SCAN+rVV10 predicts that rhombohedral ordered Hg0.4Zn0.6S0.4Te0.6 [R3m] (remark: doubtful: it includes the strain energy of another functional's geometry) has a formation energy of -0.37 eV/atom.

r2SCAN+rVV10 gives trigonal Hf2 S1 Se5 V1 [P3m1] a volume of 23.2 Å³/atom.

DFT-r2SCAN gives rhombohedral In1 K1 S2 [R3m] an elastic constant C33 of 94.01 GPa, an elastic constant C44 of 23.18 GPa, a Poisson's ratio (Hill average) of 0.276, a longitudinal speed of sound in a polycrystal of 4.737 km/s, a transverse speed of sound in a polycrystal of 2.635 km/s and an elastic Debye temperature of 302.6 K.

PBE0 predicts that tetragonal BaPbO3 (biaxially strained by +2% in the (100) plane, cell otherwise fixed) has a theoretical band gap of 0.97 eV.

PET-OMat-S (machine-learned potential) predicts that SnGe [P-6m2] (+1.5% uniaxial strain along [0001]) has a volume of 30.4 Å³/atom.

DFT-PBEsol gives tetragonal Al1 Co1 Ti1 [I4mm] an elastic Debye temperature of 515.0 K.

SG4 predicts that orthorhombic ordered Ga0.5Al0.5As0.5Sb0.5 [Pmm2] (remark: doubtful: the gap is so narrow that the bands may be crossed or inverted) has a theoretical smallest direct gap of 0.263 eV.

DFT-HSE06 predicts that SnTe2 [I4/mmm] has a theoretical band gap of 0.00 eV.

PET-OMat-S+D3(BJ) (machine-learned potential) gives rhombohedral Cd1 Hg4 Mg2 Se7 [R3m] (remark: without LO-TO splitting) a highest zone-center phonon frequency of 295 cm-1.

HISS gives hexagonal Gd2O3 [P-3m1] (-2.4% biaxial strain in the (10-10) plane) a theoretical band gap of 6.01 eV. When unstrained Gd2O3 (cubic, Ia-3) is measured, the band gap is 5.4 eV.

DFT-HSE06 predicts that hexagonal Al1 Cd1 [P-6m2] (1/1 SL) has a volume of 20.2 Å³/atom.

DD-r2SCANH gives rhombohedral I2 Rb1 Tl1 [R3m] a theoretical smallest direct gap of 4.739 eV.

DFT-r2SCAN gives hexagonal N3 Ta2 V1 [P-62c] a mean distance to the nearest neighbour of 2.050 Å, a lattice constant a of 5.118 Å, a lattice constant c of 5.653 Å and a mean distance from the V site to its 6 nearest neighbours of 2.115 Å.

DFT-PBEsol gives rhombohedral Al1 Cu1 O6 Sn2 [R3] (under an applied pressure of 16 GPa) (remark: without LO-TO splitting) a highest zone-center phonon frequency of 724 cm-1.

DFT-PBEsol predicts that monoclinic Cs1 H1 S1 [P21/m] (ε_biax = +0.5% in the (010) plane) has an energy relative to the unstrained cell of 0.086 meV/atom and a mean in-plane stress, positive in tension of 0.101 GPa.

DFT-r2SCAN predicts that rhombohedral K1 Nb1 O3 [R-3] has a volume of 15.2 Å³/atom. In the lab, K1 Nb1 O3 (P4mm) shows a volume of 12.98 Å³/atom (diffraction).

MS-B86bl predicts that tetragonal In1 N1 Sc2 Y1 [P4/mmm] (uniaxial [110] strain of +1.5%) has a volume of 19.8 Å³/atom.

vdW-DF3-opt2 gives orthorhombic B1 C1 Ru4 Sc2 Si2 [Amm2] (cell parameters taken from Sc2Co4BCSi2) a density of states within about 0.2 eV of the Fermi level of 0.536 states/eV per atom.

DFT-r2SCAN gives tetragonal Pt1 Re1 Ti2 [P4/mmm] a volume of 15.2 Å³/atom.

DFT-HSE06 gives hexagonal Ir1 Nb1 Ru1 [P63/mmc] a density of states within about 0.2 eV of the Fermi level of 0.405 states/eV per atom.

DFT-PBEsol predicts that monoclinic ordered TiGe0.5Si1.5 [Cm] has a formation energy of -0.45 eV/atom.

DFT-HSE06 predicts that rhombohedral S3 Sn1 Sr1 [R-3c] (cell parameters taken from BaSnS3) has a theoretical smallest direct gap of 0.884 eV.

PET-OMAD-S (machine-learned potential) gives tetragonal Ru3 Ti2 Zr1 [P4/mmm] a lowest optical phonon at the zone centre (negative if imaginary) of 95.28 cm⁻¹.

DFT-HSE06 gives rhombohedral Ba2 Mn2 O8 Sr1 [R-3m] (biaxially strained by +1.5% in the (0001) plane, cell otherwise fixed) a net magnetic moment of 0.31 μB/atom.